r²SCAN run on monoclinic K2H2Se (space group C2/c) (remark: doubtful: two programs disagree under PBEsol; without LO-TO splitting) finished: highest-frequency Γ mode without LO–TO splitting = 4260 cm^-1
HSE06 run on tetragonal YScHf (space group I4mm) finished: mean density of states in a window of roughly ±0.2 eV centred on EF = 1.116 states/eV per atom, average Fermi velocity = 2.698 10⁵ m/s
LDA run on trigonal Cd3ZnSTe3 (space group P3m1) finished: atomic volume = 29.4 Å³/atom
rVV10 run on SbS2 (space group C2) (remark: without LO-TO splitting) finished: highest-frequency Γ mode without LO–TO splitting = 446 cm^-1
PBE0 run on tetragonal Ga3PAs2 (space group I-4m2), biaxially strained by +1.2% in the (001) plane finished: theoretical minimum vertical band gap = 2.116 eV
r²SCAN run on trigonal Ba3S2Se (space group P-3m1), lattice fixed to that of Pb3S2Se finished: average nearest-neighbor distance = 3.008 Å, average distance from the Ba site to its 6 nearest neighbors = 3.021 Å
CHGNet 0.3.0 (machine-learned potential) run on monoclinic Pd4InGaAl4 (space group C2/m) (remark: doubtful: it relaxed to a cell whose proportions differ from the given one's by over 8%; without LO-TO splitting) finished: highest-frequency Γ mode without LO–TO splitting = 261 cm^-1
HSEsol run on tetragonal ordered ZnSe0.8Te0.2 (space group I-4m2), +2% (100) biaxial strain, out-of-plane dimension fixed finished: theoretical band gap Eg = 1.76 eV
LDA+U run on tetragonal SrAl2GaSi (space group I4mm) finished: atomic volume = 19.6 Å³/atom
r²SCAN+SOC run on Au3GaAlSb5 (space group R3m) (remark: doubtful: it includes the strain energy of another functional's geometry) finished: heat of formation = 0.01 eV atom⁻¹
GGA-PBEsol run on monoclinic scandium vanadate (space group P2/c) (remark: without LO-TO splitting) finished: highest-frequency Γ mode without LO–TO splitting = 847 cm^-1; vs observed: ScVO4 (I41/a): highest zone-centre phonon = 826.1 cm⁻¹ (powder, Raman)
r²SCAN0 run on rhombohedral In6NP4As (space group R3), biaxially strained by -2% in the (0001) plane finished: theoretical band gap Eg = 1.39 eV
GGA-PBEsol run on tetragonal K2LiScI2Br4 (space group I4/m) finished: bulk elastic modulus = 20 GPa
GGA-PBEsol run on tetragonal NaK2OCl (space group P4/mbm) finished: electron effective mass = 0.39 m_0
PET-OMat-S (machine-learned potential) run on orthorhombic FeAu5 (space group Cmmm) finished: atomic volume = 17.2 Å³/atom
r²SCAN run on In5N2P2As (space group R3m), +0.8% biaxial strain in the (0001) plane (remark: without LO-TO splitting) finished: highest-frequency Γ mode without LO–TO splitting = 524 cm^-1
HSE06 run on tetragonal CaIn2Te4 (space group I-4) finished: theoretical band gap Eg = 1.78 eV
GGA-PBEsol run on cubic ScNiCoIn (space group F-43m), lattice fixed to that of ScIrCoIn finished: lowest optical phonon frequency at Γ (imaginary shown as negative) = 139.7 cm^-1
r²SCAN run on TiCu3 (space group Pmmn) finished: lowest optical phonon frequency at Γ (imaginary shown as negative) = 116.1 cm^-1
r²SCAN run on hexagonal strontium digallide (space group P6/mmm) finished: intrinsic resistivity at 300 K = 28.3 micro-ohm cm
GGA-PBEsol run on cubic RuNiAl2 (space group Fm-3m) finished: atomic volume = 12.5 Å³/atom
r²SCAN run on rhombohedral InVO2 (space group R-3m), [0001], [1-100] shear strain component = +3% finished: average nearest-neighbor distance = 2.087 Å, distance from oxygen to the closest atom in its first coordination shell = 2.012 Å, longest O bond length in the first coordination shell = 2.018 Å
GGA-PBEsol run on Cd3MgS2Se2 (space group P3m1) finished: heat of formation = -0.76 eV atom⁻¹
GGA-PBEsol run on orthorhombic Mg3HfZr2Ir3Al3 (space group Imm2) (remark: doubtful) finished: electron effective mass = 1.23 m_0